First-principles data

Crystal	Space group	System	expt.	Theory	Calculated band gap [eV]
SnPt₂S₂Se₄	-	isolated sheet	-	LAK	2.05
(100)-oriented rutile osmium dioxide surface	-	8.9 Å film	-	r2SCAN+rVV10	0.00
(110)-oriented chalcopyrite copper gallium sulfide surface	-	7.6 Å film	bulk CuGaS2 (chalcopyrite, I-42d): band gap = 2.48 eV (polycrystal, 300 K, direct, photoacoustic spectroscopy)	PBE	1.26
AgMg₂	P6₃/mmc	-	-	r2SCAN	0.00
BN (boron nitride)	P6̄m2	isolated sheet, 4 layers	BN (P-6m2): optical gap = 5.83 eV (film, 1 layer, UV-vis absorption)	LDA	4.19
LiInO2	I41/amd	(001) surface, 7.0 Å film	LiInO2 (I41/amd): optical gap = 4.0 eV (from a Tauc plot, at an unstated temperature, by diffuse reflectance, on a powder)	HSE06@PBE	2.32
Cd₅S₄Se	Imm2	-	-	PBE	0.94
NbCo2Al	P4/mmm	-	-	PBE	0.00